At the PBE level, Cs2HgS2 (space group Pbam, #55) (remark: doubtful: it includes the strain energy of another functional's geometry) shows a formation energy of -0.9 eV per atom.
At the MACE-MPA-0 (machine-learned potential) level, ScInGe2O7 (space group C2, #5) shows a formation energy of -2.2 eV per atom.
According to PBE, K3AuO (space group Pm-3m) has a formation energy of -0.7 eV per atom.
According to PBEsol, W2MoGe6 (space group C222) (remark: doubtful: it includes the strain energy of another functional's geometry) has a formation energy of 0.0 eV per atom.
According to PBE, HfVSe4 (space group P2/m, #10) (remark: doubtful: it includes the strain energy of another functional's geometry) has a formation energy of -1.0 eV per atom.
At the LDA level, alpha-PbO2-type tin dioxide (remark: doubtful: it includes the strain energy of another functional's geometry) shows a formation energy of -2.0 eV per atom. When SnO2 (tetragonal, P42/mnm) is measured, the formation enthalpy is -580.7 kJ/mol (298 K).
At the PBE level, TiTaO4 (space group Pmn2_1, #31) (remark: doubtful: it includes the strain energy of another functional's geometry) shows a formation energy of -2.9 eV per atom.
According to MACE-MPA-0 (machine-learned potential), Rb2LiInCl6 (space group Fm-3m) has a formation energy of -1.7 eV per atom.
At the vdW-DF2 level, NiFe (space group Pmma) (remark: doubtful: it includes the strain energy of another functional's geometry) shows a formation energy of 0.0 eV per atom.
At the SevenNet-0 (machine-learned potential) level, ScGaO3 (space group R-3, #148) shows a formation energy of -2.7 eV per atom.
At the vdW-DF2 level, GeSb2Se4 (space group R3m) shows a formation energy of -0.3 eV per atom.
According to LDA, a nanosheet of TlGaSeTe (space group P-3m1, #164) (1L) (remark: doubtful: it includes the strain energy of another functional's geometry) has a formation energy of -0.2 eV per atom.
According to PBEsol, α-strontium disilicide has a formation energy of -0.4 eV per atom. In experiments on SrSi2 (I41/amd), the formation enthalpy is -0.4177 eV/atom (298 K, Knudsen effusion mass spectrometry and weight loss).
At the PBEsol+D3 level, ordered Cd0.75Zn0.25Te (space group P-43m, #215) shows a formation energy of -0.3 eV per atom.
At the PBE+D3(BJ) level, ZrSnS2Se2 (space group Cm) shows a formation energy of -0.9 eV per atom.
At the PET-MAD-S 1.6 (machine-learned potential) level, YLuSe2F2 (space group R-3m, #166) shows a formation energy of -3.2 eV per atom.